Simulation summary

With r2SCAN+rVV10, we obtain for the (10-1) face of NiGeSb (space group P2<sub>1</sub>/c, No. 14) (no spin) a surface energy of 1.06 J m-2. With r2SCAN+rVV10, we obtain for orthorhombic BaZn<sub>2</sub>As<sub>2</sub> a mean atomic volume of 22.8 Å^3/atom. When BaZn2As2 (Pnma) is measured, the volume is 23.19 Å³/atom (diffraction). With HSE06 (on a learned potential's structures, which DFT didn't relax again where its forces were small, with any size correction from that potential's own relaxations, and in HSE06's lattice), we obtain for La<sub>2</sub>Pd<sub>2</sub>O<sub>5</sub> (space group P4<sub>2</sub>/m, No. 84) (ion: Li, by: interstitial, directions: 1) a HSE06 migration barrier of interstitial Li along the lowest-energy path of 2.439 eV. With r2SCAN meta-GGA, we obtain for the O interstitial in Hf<sub>2</sub>GeN (space group P6<sub>3</sub>/mmc, No. 194) a binding energy (BE) of one additional O atom of 2.65 eV, a relaxation volume Ω<sub>rel</sub> of an interstitial oxygen atom of 6.5 Å^3 and a difference in total cell magnetic moment (with minus without one interstitial O atom) of 0.00 μB. Calculations on a neutral Fe monovacancy in Fe<sub>3</sub>Co (space group P4/mmm, No. 123) with r2SCAN meta-GGA yield a net magnetic moment of the vacancy supercell relative to the pristine supercell of -1.48 μB. Calculations on KBaBiO<sub>4</sub> (space group P4/nmm, No. 129) with r2SCAN+rVV10 yield a formation enthalpy of -1.88 eV per atom. Calculations on Bi<sub>3</sub>ScO<sub>6</sub> (space group Cc, No. 9) (no spin) with r2SCAN meta-GGA yield a mass density of 7.85 g/cc and a cohesion energy of 4.64 eV per atom. Calculations on V<sub>16</sub>Si<sub>7</sub>CO<sub>56</sub> (space group R-3, No. 148) with r2SCAN meta-GGA yield a mean atomic volume of 13.2 Å^3/atom. With HSE06 hybrid DFT, we obtain for ZrNb(PO<sub>4</sub>)<sub>3</sub> (space group R3c, No. 161) a calculated E<sub>g</sub> (direct) of 4.74 eV, a calculated E<sub>g</sub> (with SOC) of 4.73 eV, a mass density of 3.10 g/cc and a decomposition energy (negative if stable) of -4 meV per atom. Calculations on chalcopyrite ZnGeP2 (space group I-42d) with the study of doping limits (r2SCAN, against HSE06's band edges) yield an n-type doping limit below the CBM of 0.23 eV, a Fermi-level limit for hole doping, measured upward from the top of the valence band of -0.15 eV and a larger of the n-type and p-type doping limits of 0.23 eV. With HSE06 with spin-orbit coupling where it matters, averaged at 300 K, over all directions, we obtain for Ag2CdGeTeSe3 (space group Cm) a HSE06 mean hole effective mass m<sub>h</sub>* of 0.42 m₀. Calculations on Ti2CrPd (space group P4/mmm) with r2SCAN meta-GGA yield a modulus of rigidity (G) of 63 GPa and an elastic modulus (E) of 165 GPa. Calculations on Sr<sub>2</sub>Co<sub>3</sub>O<sub>8</sub> (space group R-3m, No. 166) with r2SCAN meta-GGA (remark: the magnetic order is undecided) yield a magnetic moment of 0.00 μB per atom. With r2SCAN+rVV10, we obtain for LiBiBr4 (space group P2/c) a modulus of rigidity (G) of 10 GPa and an elastic modulus (E) of 27 GPa. Calculations on GeSiO4 (space group P3121) with HSE06 hybrid DFT yield a calculated band gap of 6.51 eV. With G₀W₀@r2SCAN (with r2SCAN's spin-orbit coupling added), we obtain for TlNbO4 (space group P2/c) a calculated E<sub>g</sub>^dir (G0W0+SOC) of 3.69 eV and a calculated difference between the direct and fundamental band gaps (G0W0+SOC) of 0.15 eV.